Task: estimate the DFT-r2SCAN result for Zr3Te in I-4.
Answer: average interband ε_2 from 800 to 2500 nm 40.2, spectrally averaged (700–1350 nm) volume-normalised absorption of a small nanosphere in water 4.4 μm² per μm³ and spectrally averaged (400–700 nm) volume-normalised absorption of a small nanosphere in water 15.7 μm² per μm³

Task: estimate the DFT-r2SCAN result for Sc2GeS in R-3m.
Answer: spin polarization P of the electric current (P < 0 for minority spin) 0.00 %, lowest intraband plasma frequency over all polarization directions 2.55 eV, largest plasma energy ħω_p along any direction 3.09 eV, ρλ 33.9 10⁻¹⁶ Ω m², resistivity × electron MFP, best axis 30.5 10⁻¹⁶ Ω m² and ρλ figure of merit along the least favorable axis 43.7 10⁻¹⁶ Ω m²

Q: What does DFT-HSE06 give for wurtzite ZnO in P63mc?
A: The BTE-calculated a-axis lattice thermal conductivity κ_L at T = 300 K at the HSE06 level is 55.77 W/(m K), the κ_ph,b (300 K, HSE06 BTE) is 55.77 W/(m K), the HSE06 κ_ph(300 K) along the crystallographic c axis from the Peierls–Boltzmann equation is 58.56 W/(m K), the mean free path above which phonons carry half of the heat at 300 K (Boltzmann transport, HSE06) is 191.1 nm, the Tr(κ_L)/3 of the isotope-pure crystal at 300 K from the phonon Boltzmann equation with HSE06 is 62.88 W/(m K) and the four-phonon scattering fraction for heat-carrying phonons at 300 K (BTE, HSE06) is 12.0 %.
Experimentally, ZnO (P63mc) has a thermal conductivity of 60 W/(m K) (wurtzite, in the basal plane) and a thermal conductivity of 55 W/(m K) (along c, 295 K, time-domain thermoreflectance).

Q: What does G0W0@r2SCAN, before the exciton give for ZrSeS in P3m1?
A: The calculated G0W0 band gap without excitonic effects is 1.57 eV.

Task: estimate the DFT-r2SCAN result for a Na2PO3(001) slab in C2/m.
Answer: surface energy 0.41 J m-2

Task: estimate the DFT-r2SCAN result for Cr4ZnGaC2 in P-6m2 (without spin polarization).
Answer: D_calc 7.00 g/cm^3, atomisation energy per atom 4.15 eV per atom and total density of states (TDOS) at E_F 0.644 per eV per atom

Task: estimate the DFT-r2SCAN result for ordered Hg0.5Zn0.5S in R3m.
Answer: high-frequency dielectric constant ε_∞ (r2SCAN) 7.16

Q: What does strained cells' stresses (r2SCAN) give for Mg2HgCdS4 in I-42m?
A: The longitudinal elastic modulus (AMSET input) is 84 GPa.

Task: estimate the DFT-r2SCAN result for NbCo2B in Pnma.
Answer: energy width of the hyperbolic regime 0.00 eV, chroma √(a*² + b*²) 2, CIE L* 81, redness (a*) 1, CIE b* 2 and flat-surface solar absorptance 40 %

Task: estimate the DFT-r2SCAN result for ZrCoBe in Pnma.
Answer: bulk modulus 124 GPa

Task: estimate the DFT-r2SCAN result for a Sc3PtCu2(10-12) slab in P-3m1.
Answer: surface energy 1.41 J m-2

Q: What does r2SCAN+U give for Y2CuGe4O12 in P-1 (remark: without scattering by spins)?
A: The a-axis lattice thermal conductivity κ_lat at 300 K (r2SCAN+U, phonon BTE) is 3.77 W/(m K), the lattice contribution to the thermal conductivity along b at 300 K (Peierls–Boltzmann equation, r2SCAN with a Hubbard U correction) is 3.63 W/(m K), the κ_ph ∥ c (300 K, BTE, r2SCAN with Hubbard U) is 3.61 W/(m K), the largest principal value of the r2SCAN+U BTE lattice thermal conductivity tensor at 300 K is 4.52 W/(m K) and the average κ_L at 300 K without isotope scattering (r2SCAN+U, phonon BTE) is 3.87 W/(m K).

Q: What does phonons alone in r2SCAN, at 300 K give for Ti4GaC3 MAX phase (spin-orbit: if heavy)?
A: The resistivity due to electron-phonon scattering at 300 K is 19.20 μΩ·cm and the electron λ_mfp (300 K, r2SCAN, any SOC correction applied) is 13.4 nm.

Task: estimate the Meep, on r2SCAN with the gap of HSE06 result for Mg2ZnSeS2 in Cmc21.
Answer: efficiency of one zone of a flat lens at a wavelength of 532 nm 38.8 %

Task: estimate the DD-r2SCANH with spin-orbit coupling result for GaSiTe in R-3m.
Answer: calculated band gap E_g 1.43 eV

Task: estimate the Meep, on r2SCAN result for Y2ThCo in Pnma.
Answer: wire-grid PER at 193 nm 10.2 dB and wire grid polarizer transmission (193 nm) 25 %